Calculated properties

Q: What does OFR2 give for Ag6 In1 Sb1 (No. 187) (remark: doubtful: it includes the strain energy of another functional's geometry)?
A: The ΔE_f is 0.00 eV/atom.

Q: What does HSE give for ordered Rb0.5Li0.5IO3 (No. 6)?
A: The calculated minimum direct band gap is 4.821 eV.

Task: estimate the GGA-PBEsol result for Hg2 Pb1 S1 Se1 Te1 (No. 4).
Answer: incompressibility 26 GPa

Task: estimate the WC result for ordered Ba0.5Sr0.5WO4 (No. 82).
Answer: V/N 15.5 Å3/atom

Q: What does GGA-PBEsol give for Cu1 Mn1 Sb1 (No. 129)?
A: The lowest optical-branch frequency at the BZ center (negative for an imaginary mode) is 84.26 cm-1.

Q: What does GGA-PBEsol give for Ba1 Na4 Sb2 (No. 166)?
A: The harmonic mean of the directional hole effective masses is 0.484 m_0, the Hill shear modulus is 15.55 GPa, the Hill-averaged Young's modulus is 38.40 GPa, the stiffness matrix element C11 is 53.06 GPa and the stiffness matrix element C12 is 14.74 GPa.

Q: What does r²SCAN give for As1 B2 N1 (No. 115) (+1.6% [001] uniaxial strain)?
A: The V/N is 9.7 Å3/atom.

Task: estimate the HSE result for AlBN2 (P-4m2) (at 6 GPa).
Answer: calculated band-gap energy 3.94 eV

Task: estimate the r²SCAN result for C1 Si3 (No. 156) (pressure: 20 GPa) (remark: doubtful: the cell's symmetry or starting geometry may have kept it from a lower structure).
Answer: V/N 11.8 Å3/atom

Q: What does r²SCAN give for Ge1 Nb5 (No. 65)?
A: The length of lattice vector a is 4.428 Å, the lattice parameter b is 13.62 Å, the unit-cell edge length c is 3.474 Å, the volumetric mass density is 8.512 g cm⁻³ and the mean distance to the closest neighbouring atom is 2.801 Å.

Q: What does r²SCAN+D3(BJ) give for ordered In0.5Ga0.5S0.75Se0.25 (No. 8) ((100) in-plane biaxial strain of +1%)?
A: The lowest optical-branch frequency at the BZ center (negative for an imaginary mode) is 53.87 cm-1.

Q: What does MACE-MPA-0 (machine-learned potential) give for Y4HfZrZn6 (C2/m)?
A: The Hill shear modulus is 26.49 GPa, the Hill-averaged Young's modulus is 70.16 GPa, the ω_max(Γ) of the simulation cell is 157.1 cm-1, the formation energy referenced to the P-3m1 phases of Y2ZrZn3 and Y2HfZn3 is -0.328 meV per atom, the isotropic Poisson ratio (VRH) is 0.324 and the longitudinal wave speed c_L in a polycrystal is 3.902 km/s.

Task: estimate the r²SCAN+SOC result for CrS (P63/mmc) (remark: not the ground state).
Answer: density of electronic states g(E) within roughly 0.2 eV on either side of the Fermi level 0.493 states/eV per atom, largest local magnetic moment (spin contribution) 3.007 μB and largest magnitude of the atomic orbital moment μ_L 0.011 μB
When CrS (monoclinic, C2/c) is measured, the ordered moment is 3.4 μB (for Cr, neutron diffraction).

Task: estimate the HSE result for Ga1 Hf2 N1 (No. 194).
Answer: stiffness matrix element C33 291.0 GPa, stiffness matrix element C44 124.8 GPa, isotropic Poisson ratio (VRH) 0.224, longitudinal wave speed c_L in a polycrystal 5.246 km/s, S-wave velocity of the polycrystalline material 3.131 km/s and Debye temperature derived from elastic moduli 414.4 K

Task: estimate the r²SCAN result for B1 Co2 La1 Sn2 (No. 123).
Answer: ΔE_f -0.26 eV/atom

Task: estimate the SevenNet-l3i5 (machine-learned potential) result for O2 Sr1 (No. 63) (remark: doubtful: it relaxed to a cell whose proportions differ from the given one's by over 8%).
Answer: V/N 17.6 Å3/atom
Experimentally, O2 Sr1 (I4/mmm) has a volume of 13.76 Å³/atom (diffraction).

Task: estimate the GGA-PBEsol result for N3 Nb2 Zr1 (No. 187).
Answer: density of electronic states g(E) within roughly 0.4 eV on either side of the Fermi level 0.303 states/eV per atom

Task: estimate the r²SCAN result for Ac1 Cu1 O1 Te1 (No. 129) ((001) in-plane biaxial strain of -1%).
Answer: strain perpendicular to the (001) plane 1.283 %

Q: What does GGA-PBEsol give for Ag2 Ni1 Sn1 Te4 (No. 121)?
A: The V/N is 29.3 Å3/atom.

Task: estimate the HSE06+D3(BJ) result for InGaSTe (P-3m1).
Answer: calculated minimum direct band gap 0.469 eV

Q: What does HSE give for Sn6SiO8 (F-43m) (at 7.5 GPa) (remark: without LO-TO splitting)?
A: The highest Γ-point phonon frequency is 921 cm-1.

Task: estimate the r²SCANh result for Br3 Si1 (No. 148) (pressure: 4 GPa).
Answer: calculated minimum direct band gap 5.219 eV

Task: estimate the evGW0@r²SCAN result for hexagonal GaTe.
Answer: calculated minimum direct band gap 1.770 eV
Measurements on GaTe (P63/mmc) find a smallest direct gap of 1.45 eV (film, optical transmission).

Q: What does r²SCAN give for C1 Ge4 Sn3 (No. 156)?
A: The V/N is 24.0 Å3/atom.

Task: estimate the EV93 result for Ba3TiSe5 (I4/mcm).
Answer: calculated minimum direct band gap 1.398 eV

Q: What does RPA@r²SCAN give for Ca1 Cu2 Ru1 (No. 160)?
A: The ΔE_f is 0.24 eV/atom.

Q: What does HSE give for Al1 Cl4 Cu1 (No. 82)?
A: The calculated band-gap energy is 4.64 eV.
When Al1 Cl4 Cu1 (P-42c) is measured, the optical gap is 4.3 eV (powder, diffuse reflectance edge).

Task: estimate the HSE result for Be1 Bi4 Cd1 Ge2 (No. 82).
Answer: density of electronic states g(E) within roughly 0.2 eV on either side of the Fermi level 0.048 states/eV per atom

Q: What does DFT-LDA give for O4 S1 Sr1 (No. 141)?
A: The ΔE_f is -2.57 eV/atom.
In the lab, O4 S1 Sr1 (Pnma) shows a formation enthalpy of -1444.7 kJ/mol (298 K).

Task: estimate the BEEF-vdW result for Be1 S5 Zn4 (No. 119) ((001) in-plane biaxial strain of +2.4%).
Answer: ΔE vs. the undeformed cell 6.150 meV per atom and avg. in-plane stress (+ = tension) 2.199 GPa

Q: What does rVV10 give for Al1 Ga1 S1 Se2 (No. 160)?
A: The lowest optical-branch frequency at the BZ center (negative for an imaginary mode) is 41.33 cm-1.

Task: estimate the MS1 result for In2Al2N3As (Cmm2).
Answer: V/N 15.5 Å3/atom